How well do first-principles methods describe Sc(NH3)Cl3 (P-1)?

Volume: calculated: DFT (r2SCAN) 17.46 Å³/atom; r2SCAN+rVV10 16.55 Å³/atom | lab: 17.13 Å³/atom (diffraction)